Calculated properties

According to PET-MAD-S 1.6+D3(BJ) (machine-learned potential), Ti4AlN3 MAX phase (uniaxially strained by +1.5% along [0001]) has a mean atomic volume of 11.2 A^3/atom. In experiments on unstrained Ti4AlN3 (P63/mmc), the volume is 11.33 Å³/atom (diffraction).
At the WC level, VMn in Pm-3m (remark: without LO-TO splitting) shows a highest phonon wavenumber at q = 0 (without LO–TO splitting) of 255 1/cm.
At the r2SCAN level, Al2 La3 O9 Ru1 in P4/mmm shows a density of states within about 0.4 eV of the Fermi energy of 0.182 states/eV per atom.
According to PET-OMAD-S (machine-learned potential), Cd1 In4 Mg1 S8 in F-43m has a mean atomic volume of 22.5 A^3/atom.
According to r2SCAN, Cr2 In1 in I4/mmm (under +5.4% shear between [100] and [001]) has a density of states within about 0.2 eV of the Fermi energy of 0.804 states/eV per atom, an avg. Fermi velocity vF of 3.191 10⁵ m/s, a strain energy of 12.75 meV atom⁻¹ and a τ_shear of 5.207 GPa.
According to PET-MAD-S 1.6 (machine-learned potential), Hf5 N6 Zr1 in P-6m2 (ε_biax = -3% in the (0001) plane) has a strain energy of 36.59 meV atom⁻¹ and an average in-plane stress (tensile positive) of -18.48 GPa.
At the LDA level, a sheet of Ti3SSe5 shows a ⟨dNN⟩ of 2.462 Å, a distance between the outermost atomic planes of 3.126 Å, a unit-cell parameter a of 3.407 Å, a cell length b of 17.74 Å and an average distance from the Ti site to its 6 nearest neighbors of 2.490 Å.
At the PET-OMat-S+D3(BJ) (machine-learned potential) level, zincblende InAs (uniaxially strained by +0.75% along [111]) (remark: without LO-TO splitting) shows a highest phonon wavenumber at q = 0 (without LO–TO splitting) of 208 1/cm. When unstrained InAs (zincblende, F-43m) is measured, the highest zone-centre phonon is 217.4 cm⁻¹ (300 K, polarized micro-Raman).
According to mBJ, Ba2 O6 Ti1 Zr1 in Pmm2 (ε_biax = +1% in the (010) plane) (remark: doubtful) has a hole conductivity effective mass (directional harmonic mean) of 1.633 m₀.
According to MACE-MPA-0 (machine-learned potential), Cd3 Mg1 Te4 in P3m1 has a mean atomic volume of 36.3 A^3/atom.
At the r2SCAN level, O6 Ru1 Sn1 Sr2 in C2/m shows a magnetic moment per atom of 0.20 Bohr magnetons per atom.
According to revPBE, Ge3C in P-4m2 has a density of states within about 0.2 eV of the Fermi energy of 0.109 states/eV per atom, a G_VRH of 57.25 GPa, a polycrystalline Young's modulus (Hill) of 139.1 GPa, a C11 of 145.9 GPa, a C12 of 45.10 GPa and a C13 of 49.01 GPa.
At the r2SCAN level, TiMo3N4 in P2/m (-0.8% biaxial strain in the (100) plane) shows a unit-cell parameter a of 4.962 Å, a cell length b of 2.836 Å, a unit-cell parameter c of 5.577 Å, a mass per unit volume of 8.289 g cm⁻³, a ⟨dNN⟩ of 2.142 Å and a shortest center-to-vertex distance in the N coordination polyhedron of 2.124 Å.
According to PBE, 19H-SiC (under biaxial strain of +2.4% in the (0001) plane, other dimensions fixed) has a calculated lowest direct bandgap of 3.043 eV. In experiments on unstrained SiC (cubic, F-43m), the smallest direct gap is 6.0 eV (300 K).
At the RPBE level, Mg2 S1 Te1 in R3m shows a bulk modulus B0 of 37 GPa.
According to PBE, Ge3 Hf3 N8 in Pm has a mean atomic volume of 14.7 A^3/atom.
According to PET-OMat-S (machine-learned potential), Co4 Si3 Sn1 V4 in P-43m has a heat of formation of -0.40 eV atom⁻¹.
According to r2SCAN, Ta3W3N4 in P4mm (+2.25% uniaxial strain along [001]) has a density of states within about 0.2 eV of the Fermi energy of 0.246 states/eV per atom and an applied uniaxial stress (σ > 0 for tension) of 8.745 GPa.
According to PBE+D3, Ga1 In1 S1 Se1 in R3m (ε_biax = -0.8% in the (0001) plane) has a mean atomic volume of 25.6 A^3/atom.
According to PBEsol+U, Au1 O4 Re1 in I41/a (lattice parameters set to AgReO4 values) has an effective mass of electrons of 0.55 m₀.
According to HSE06, Cd1 S2 Se1 Zn2 in I-4m2 (uniaxially strained by +1% along [100]) has a calculated lowest direct bandgap of 2.470 eV.
At the SevenNet-l3i5 (machine-learned potential) level, Fe2 O6 Ru1 Sc1 in R3 shows a C44 of 47.01 GPa.
According to MACE-MPA-0 (machine-learned potential), Cd1 Mg2 O4 Zn1 in P4mm (uniaxially strained by -0.8% along [110]) has a mean atomic volume of 11.1 A^3/atom.
At the PBEsol level, Ge1 O6 Si2 in C2 (under biaxial strain of +1% in the (001) plane, other dimensions fixed) shows a strain energy of 0.279 meV atom⁻¹ and an average in-plane stress (tensile positive) of 0.758 GPa.